Calculated properties

Crystal, Space group, Method, Remark, Result, measured
BaNbO2N, "P4/mmm, no. 123", HSE, -, theoretical least direct gap 1.04 eV; theoretical band gap with spin-orbit coupling 1.01 eV, "BaNbO2N (alloy, Pm-3m): band gap 1.7 eV"
In17GaAl18P36, "Pm, no. 6", r2SCANh, -, density 3.68 g/cm³; energy above competing phases 15 meV/atom, -
Na4CuTeO6, "C2/c, no. 15", r²SCAN, the magnetic order is undecided, net moment 0.08 μB/atom, -
AgSi15C16, "I-43m, no. 217", r²SCAN, -, largest atomic moment 0.28 μB; magnetisation 0.00 T; lead of parallel spins over the best other order -38 meV per magnetic atom, -